| formula | symmetry | case | functional | result | measured |
|---|---|---|---|---|---|
| Cs2In2Br3F3 | R3m | +1.2% biaxial strain in the (0001) plane | DFT-LDA | volume 26 Å³ per atom | - |
| Ca2GaTaO6 | I4/m | - | GGA-PBEsol | computed band gap 4.3 eV | - |
| MgInAlO4 (magnesium indium aluminum oxide) | R3m | at 2 GPa | GGA-PBEsol | lattice constant a 3.269 Å; lattice constant c 25.05 Å; density 4.944 g/cm³; mean distance to the nearest neighbour 1.936 Å; shortest distance from O to its first shell of neighbours 1.854 Å; longest distance from O to its first shell of neighbours 2.167 Å | - |
| PbMgS2 | R3m | at 6 GPa | DFT-LDA | change in volume -10.68 % | - |
| CdGePAs | R3m | - | PET-OMAD-S (machine-learned potential) | elastic constant C11 56.48 GPa; elastic constant C12 65.31 GPa; elastic constant C13 43.46 GPa; elastic constant C33 109.4 GPa; elastic constant C44 22.55 GPa | - |
| SrPdF4 | I4/mcm | on the lattice of BaPdF4 | revPBE | computed smallest direct gap 0.967 eV | - |
| Sr2HfNbO6 (strontium hafnium niobium oxide) | P4/mmm | - | GGA-PBEsol | volume 13 Å³ per atom | - |
| ZB InP | - | -1% biaxial strain in the (001) plane | WC | computed band gap 0.3 eV | unstrained InP (sphalerite, F-43m): band gap 1.35 eV (at Γ) |
| Al2B2N3P | P3m1 | - | GGA-PBEsol | lattice constant a 3.022 Å; lattice constant c 9.923 Å; density 3.143 g/cm³; mean distance to the nearest neighbour 1.702 Å | - |
| HfTiNbN3 (hafnium titanium niobium nitride) | I4mm | - | PET-OMat-S (machine-learned potential) | volume 11 Å³ per atom | - |
| GeZrO4 | P-4m2 | - | optB86b-vdW | formation energy -2.5 eV per atom | - |
| NbWO5 (niobium tungsten oxide) | I4mm | - | GGA-PBE | density of states within about 0.2 eV of the Fermi level 0.283 states/eV per atom | - |
| GaAlP2 | Pmn21 | - | PET-OMat-S (machine-learned potential) | volume 21 Å³ per atom | - |
| SrCrBO4 | Ccc2 | - | PBE+U | formation energy -2.7 eV per atom | - |
| Ge3Sb2Se3Te3 | C2/m | - | SevenNet-0 (machine-learned potential) | formation energy -0.1 eV per atom | - |
| Mg3ScGaO6 | R3m | - | GGA-PBEsol | electron effective mass 0.47 electron masses | - |
| MgCdZnSe3 (magnesium cadmium zinc selenide) | P3m1 | - | GGA-PBEsol | computed smallest direct gap 1.044 eV | - |
| Hg2MoO4 | - | sheet | GGA-PBE | ionization energy 7.0 eV | - |
| ZrTi4V2N7 | R3m | - | PET-OMat-S (machine-learned potential) | lowest optical phonon at the zone centre (negative if imaginary) 90.87 cm⁻¹ | - |
| zinc-blende GaN | - | +1.5% uniaxial strain along [111] | MACE-MPA-0 (machine-learned potential) | volume 12 Å³ per atom | unstrained GaN (P63mc): volume 11.52 Å³/atom (diffraction) |
| RuIr3Ni2Si3 (ruthenium iridium nickel silicide) | P3m1 | -3% uniaxial strain along [0001] | r2SCAN meta-GGA | volume 14 Å³ per atom | - |
| CsKGe2Br6 | Pm | - | r2SCAN+D3(BJ) | electron effective mass 0.57 electron masses | - |
| PbZrCO | P3m1 | - | DFT-LDA | volume 18 Å³ per atom | - |
| 2H-CuGaO2 | P63/mmc | - | revPBE | lowest optical phonon at the zone centre (negative if imaginary) 45.44 cm⁻¹ | - |
| MgCdSSe | R3m | - | HSE06 hybrid DFT | computed band gap 1.7 eV | - |
| InGaSb2 (indium gallium antimonide) | P3m1 | - | PET-OMAD-S+D3(BJ) (machine-learned potential) | bulk modulus 49 GPa | - |
| Ru-Ga compound Ru3Ga4 | C2/m | -1% biaxial strain in the (100) plane | GGA-PBEsol | lattice constant a 11.79 Å; lattice constant b 4.027 Å; lattice constant c 5.046 Å; density 8.591 g/cm³; mean distance to the nearest neighbour 2.518 Å; shortest distance from Ga to its first shell of neighbours 2.511 Å | - |
| GdPt3 | Pm-3m | on the lattice of GdIr3 | PBEsol+U | density of states within about 0.2 eV of the Fermi level 0.625 states/eV per atom; mean Fermi velocity 4.358 10⁵ m/s; spin polarisation near the Fermi level -2.60 %; largest spin moment on one atom 6.994 μB | - |
| BaCdC2O6 | R-3m | - | GGA-PBEsol | volume 14 Å³ per atom | - |
| Ga5Al3Se8 (gallium aluminum selenide) | P3m1 | +3.38% shear strain between [1-100] and [0001] | PET-OMAD-S+D3(BJ) (machine-learned potential) | energy relative to the unstrained cell 0.999 meV/atom; shear stress 0.399 GPa | - |
| Pt-Ni compound PtNi2 | I4/mmm | - | GGA-PBE | magnetic moment 0.6 μB per atom | - |
| HfVSi4 (hafnium vanadium silicide) | Amm2 | at 5 GPa | r2SCAN meta-GGA | computed band gap 0.0 eV | - |